[r²SCAN+rVV10] cubic GeNi4O8Ti (F-43m), N on the O site (next to 1 Ge), 12.5% N substitution (remark: not the ground state): computed widest band gap in the vicinity of the Fermi level = 0.899 eV, computed gap between the highest occupied and lowest unoccupied levels = 0.000 eV
[HSE06 hybrid DFT] tetragonal ordered Sc0.25Ga0.5Al0.25N (P-42m), neutral Al on the Sc site, 32-atom host supercell: computed widest band gap in the vicinity of the Fermi level = 3.909 eV, computed gap between the highest occupied and lowest unoccupied levels = 3.909 eV
[r2SCAN meta-GGA] rhombohedral BiFe2LaO6 (R3): computed widest band gap in the vicinity of the Fermi level = 1.661 eV, computed gap between the highest occupied and lowest unoccupied levels = 1.661 eV; vs measured: BiFe2LaO6 (orthorhombic perovskite, Pnma): band gap = 2.17 eV (ceramic, UV-Vis-NIR diffuse reflectance)
[DFT (PBE)] trigonal PtS4Sn (P3m1): computed widest band gap in the vicinity of the Fermi level = 0.677 eV, computed gap between the highest occupied and lowest unoccupied levels = 0.677 eV
[PBEsol+D3(BJ)] rhombohedral GaInO4Zn (R3m): computed widest band gap in the vicinity of the Fermi level = 1.184 eV, computed gap between the highest occupied and lowest unoccupied levels = 1.184 eV; vs measured: GaInO4Zn (R-3m): band gap = 3.5 eV (single crystal)
[DFT-LDA] monoclinic O3SiZn (Cm): computed widest band gap in the vicinity of the Fermi level = 0.691 eV, computed gap between the highest occupied and lowest unoccupied levels = 0.691 eV
[PBE+D3(BJ)] hexagonal ordered Ge1.5Si1.5N4 (P-6), Ce on the Si site, 1 out of 6: computed widest band gap in the vicinity of the Fermi level = 1.333 eV, computed gap between the highest occupied and lowest unoccupied levels = 1.333 eV
[HSE06 hybrid DFT] hexagonal MoSSe (P-6m2), neutral vacant S site, 24-atom host supercell: computed widest band gap in the vicinity of the Fermi level = 0.492 eV, computed gap between the highest occupied and lowest unoccupied levels = 0.492 eV; vs measured: MoSSe (Janus 1H monolayer, P3m1): optical gap = 1.75 eV (monolayer, 77 K, photoluminescence)
[HSE06 hybrid DFT] cubic antiperovskite ClNa3O, Se on the Cl site, 1 out of 8: computed widest band gap in the vicinity of the Fermi level = 3.019 eV, computed gap between the highest occupied and lowest unoccupied levels = 0.440 eV, M_tot per cell = 1 μ_B, largest single-site spin moment (m_max) = 0.245 μ_B
[HSE06 hybrid DFT] trigonal ordered Hf0.5Zr0.5S1.5Se0.5 (P3m1), As on the S site (site 1 of 3), 1 out of 12: computed widest band gap in the vicinity of the Fermi level = 0.473 eV, computed gap between the highest occupied and lowest unoccupied levels = 0.000 eV
[r2SCAN meta-GGA] cubic CdLu2S4 (Fd-3m): computed widest band gap in the vicinity of the Fermi level = 1.472 eV, computed gap between the highest occupied and lowest unoccupied levels = 1.472 eV; vs measured: band gap = 2.5 eV (powder, 300 K, optical)
[DFT (PBEsol)] trigonal ordered Cd0.5Zn0.5S (P3m1), Ag on the Cd site, 1 out of 9: computed widest band gap in the vicinity of the Fermi level = 1.150 eV, computed gap between the highest occupied and lowest unoccupied levels = 0.000 eV
[PBE0@PBE] trigonal ordered HfS0.5Se1.5 (P3m1), neutral S on the Se site (site 3 of 3), 24-atom host supercell: computed widest band gap in the vicinity of the Fermi level = 1.856 eV, computed gap between the highest occupied and lowest unoccupied levels = 1.856 eV; vs measured: undoped HfS0.5Se1.5 (alloy, P-3m1): band gap = 1.35 eV (300 K, optical absorption edge)
[HSE06@PBE] AlSi2TaO8 (I-4m2), neutral O interstitial, 24-atom cell: computed widest band gap in the vicinity of the Fermi level = 5.346 eV, computed gap between the highest occupied and lowest unoccupied levels = 5.346 eV
[DFT (PBE)] alpha-quartz SiO2 (P3121), Sb substituting for Si, 16.7% Sb: computed widest band gap in the vicinity of the Fermi level = 2.574 eV, computed gap between the highest occupied and lowest unoccupied levels = 0.500 eV; vs measured: undoped SiO2 (α-quartz, P3121): band gap = 8.9 eV
[HSE06@PBE] trigonal HfSSe (P3m1), Te on the S site (site 3 of 3), 1 out of 12: computed widest band gap in the vicinity of the Fermi level = 0.972 eV, computed gap between the highest occupied and lowest unoccupied levels = 0.972 eV